Calculated properties

Ga2NP (R3m), (11-20) surface, 7.0 Å film
functional: SevenNet-0 (machine-learned potential)
surface energy: 0.4 J/m²

cotunnite-type BaH2, substitutional Y impurity at the Ba site (YBa), 1 in every 8 substituted
functional: r2SCAN
substitution energy: 0.7 eV

Mn2AlAs (P21)
functional: PBE
volume: 13 Å³ per atom

GaAl2N3 (Imm2), (010) surface, 18.7 Å film
functional: PBEsol
ionization energy: 5.7 eV

cubic GaN, (110) surface, d_slab = 4.8 Å
functional: PBE0@PBE
calculated smallest direct gap: 3.493 eV
observed: bulk GaN (zincblende, F-43m): band gap = 3.3 eV (0 K)

ordered AlAs0.5P0.5 (P3m1, trigonal), (11-20) surface, d_slab = 11.9 Å
functional: HSE06@PBE
calculated band gap: 2.3 eV

TaW6Mo (R-3m, rhombohedral), neutral Mo vacancy defect (VMo), 32-atom supercell, referenced to the pure elements
functional: r2SCAN
formation energy: 4.3 eV

CoCuAl2 (P4/mmm, tetragonal), neutral Cu-on-Co antisite defect (CuCo), 32-atom supercell, referenced to the pure elements
functional: r2SCAN
remark: doubtful: it includes the strain energy of another functional's geometry
formation energy: 1.3 eV

PbSbO2Br (I4mm), (100) surface, 3.9 Å film
functional: PBE
ionization energy: 5.7 eV

Ba2ScTaS6 (R-3, rhombohedral), (11-20) surface, d_slab = 10.6 Å
functional: PBE
calculated smallest direct gap: 0.952 eV

ordered W0.5Mo0.5Se2 (Pmma, orthorhombic)
functional: r²SCAN+rVV10
remark: doubtful: it includes the strain energy of another functional's geometry
formation energy: -0.7 eV per atom

Y2Sc2InN5 (C2/m)
functional: PBEsol
calculated widest gap near the Fermi level: 0.704 eV
calculated gap between filled and empty levels: 0.704 eV

CdI2-type PdTe2, (11-20) surface, d_slab = 8.1 Å
functional: PBE
work function: 4.2 eV

ordered ZnSn0.5Si0.5N2 (Pc, monoclinic)
functional: PET-OMat-S+D3(BJ) (machine-learned potential)
formation energy: -0.5 eV per atom

Ti2CN (R-3m, rhombohedral), neutral Ti vacancy defect (VTi) (next to 3 C and 3 N), calculated in a cell of 32 atoms
functional: PBE
density of states within about 0.4 eV of the Fermi level: 0.265 states/eV per atom

Na2BrF (P4/mmm, tetragonal), substitutional O impurity at the Br site (OBr), 1 in every 8 substituted
functional: TPSS
net spin moment of the cell: 1 μB
largest spin moment on one atom: 0.852 μB

Bi3SbTe6, neutral Te vacancy defect (VTe) (site 1 of 6) in a sheet, 20-atom supercell, referenced to the pure elements
functional: PET-MAD-S 1.6+D3(BJ) (machine-learned potential)
formation energy: 1.5 eV

YB4 (P4/mbm, tetragonal)
functional: PBE
density of states within about 0.4 eV of the Fermi level: 0.113 states/eV per atom

ordered Si0.75Ge0.25O2 (P3m1, trigonal)
functional: rigid-ion Morse (force field)
remark: doubtful: the cell and its end members may not have kept one structure
energy of mixing from SiO2 and GeO2 in the P63/mmc structure: 11.72 meV/atom

ilmenite CdSnO3, (0001) surface, d_slab = 20.0 Å
functional: PBEsol
surface energy: 0.6 J/m²

Au2S3I (R-3m, rhombohedral)
functional: PBEsol
lattice constant a: 7.479 Å
lattice constant c: 17.48 Å

TiF4 (I4/mmm, tetragonal)
functional: PBE+D3(BJ)
lattice constant a: 3.914 Å
density: 3.241 g/cm³
mean distance to the nearest neighbour: 1.859 Å
mean distance from Ti to its 6 nearest neighbours: 1.902 Å
observed: TiF4 (Pnma): density = 2.798 g/cm³ (293.7 K)

ordered W0.5Mo0.5SSe (Pm, monoclinic), sheet, 1-layer
functional: HSE06@PBE
ionization energy: 5.6 eV

sulvanite-type Cu3TaSe4 (P-43m)
functional: r2SCAN
hole mass (harmonic mean over directions): 0.650 m_e

Bi2Te2S, neutral Te-on-Bi antisite defect (TeBi) in a sheet, calculated in a cell of 35 atoms
functional: HSEsol
calculated widest gap near the Fermi level: 1.001 eV
calculated gap between filled and empty levels: 0.000 eV
net spin moment of the cell: 1 μB
largest spin moment on one atom: 0.072 μB

Au2S3 (Fdd2, orthorhombic), (010) surface, d_slab = 3.6 Å
functional: PBE
mean distance to the nearest neighbour: 2.318 Å
distance between the film's outermost nuclei: 2.977 Å
shortest distance between two atoms: 2.293 Å

MgAg3 (I4/mmm), (100) surface, 8.1 Å film
functional: PBE
remark: doubtful: it includes the strain energy of another functional's geometry
surface energy: 0.9 J/m²

In3PAs2 (C2221, orthorhombic), (110) surface, d_slab = 5.7 Å
functional: HSEsol
calculated smallest direct gap: 1.702 eV
observed: bulk In3PAs2 (alloy, F-43m): band gap = 0.7 eV (0 K, transmission edge and photoluminescence)

ordered Zr0.5Ti0.5Si (Pmn21, orthorhombic), (100) surface, d_slab = 5.6 Å
functional: PBE
surface energy: 1.8 J/m²

Sb2AsS2 (C2/m, monoclinic), (110) surface, d_slab = 11.0 Å
functional: r2SCAN
remark: doubtful: it includes the strain energy of another functional's geometry
surface energy: 0.5 J/m²

Ni2Ge (P63/mmc, hexagonal), substitutional Cd impurity at the Ge site (CdGe), x_Cd = 16.7%
functional: PBE
lattice constant a: 4.081 Å
lattice constant c: 5.099 Å
mean distance from the doped site to its 11 nearest neighbours: 2.642 Å
change in volume per atom: 2.787 %

PtAl (P4/mmm, tetragonal), (110) surface, d_slab = 4.5 Å
functional: PBEsol
calculated band gap: 0.0 eV
observed: bulk PtAl (cubic chiral B20 (FeSi type), P213): band gap = 0 eV (metallic, no gap)